* monoclinic WO<sub>3</sub> (space group P2<sub>1</sub>/c): r2SCAN+U formation energy -2.16 eV/atom; vs experimental value: WO3 (monoclinic, P21/c): formation enthalpy -842.7 kJ/mol (298 K)
* hexagonal Ta<sub>3</sub>Nb<sub>4</sub>N<sub>8</sub> (space group P-6m2), (0001)-oriented surface: DFT (r2SCAN) work function 6.44 eV
* spinel MgIn<sub>2</sub>S<sub>4</sub>, (100)-oriented surface: r2SCAN+rVV10 (remark: may be polar) surface energy 0.84 J/m2
* Zr5N2 (space group C2/c): DFT (r2SCAN) density 6.62 g/cm³, energy above competing phases 17 meV/atom, cohesive energy 6.60 eV/atom, states at Fermi level 0.58 per eV per atom
* trigonal RhZr<sub>4</sub>Te<sub>8</sub> (space group P-3m1), (0001)-oriented surface, slab: large: DFT (r2SCAN) adsorption energy of F by r2SCAN -0.38 eV
* InGaAl2O6 (space group C2/c): DFT (r2SCAN) density 4.79 g/cm³, energy above competing phases 105 meV/atom, cohesive energy 5.47 eV/atom
* fcc Fe (space group Fm-3m): DFT (r2SCAN) volume 12.1 Å³/atom; vs experimental value: volume 11.58 Å³/atom (diffraction)
* chalcopyrite LiGaSe<sub>2</sub>: r2SCAN+rVV10, without spin-orbit coupling, over all directions mean electron effective mass 0.29 m_e
* orthorhombic Sr<sub>2</sub>Ru<sub>2</sub>O<sub>7</sub> (space group Cmc2<sub>1</sub>): DFT (r2SCAN) largest atomic moment 1.30 μB, magnetisation 0.00 T, lead of parallel spins over the best other order -129 meV per magnetic atom
* monoclinic YNiF<sub>5</sub> (space group C2/c): r2SCAN+U formation energy -3.49 eV/atom
* tetragonal Si<sub>3</sub>P<sub>4</sub> (space group I-42m): DFT (r2SCAN) formation energy -0.15 eV/atom
* orthorhombic TiBe<sub>2</sub>C<sub>2</sub> (space group Pnnm): DFT (r2SCAN) bulk modulus 139 GPa